1. MnCoPtNi in Pmmm, (100)-plane biaxial strain: -1.5%: PBEsol (remark: doubtful) net magnetic moment μ 1.08 Bohr magnetons per atom
2. D019 Fe3Sn in P63/mmc, spins ferromagnetic: AM05 net magnetic moment μ 1.74 Bohr magnetons per atom [lab value: Fe3Sn (P63/mmc): saturation moment per atom = 1.7 μB (single crystal, 2 K, SQUID magnetometry)]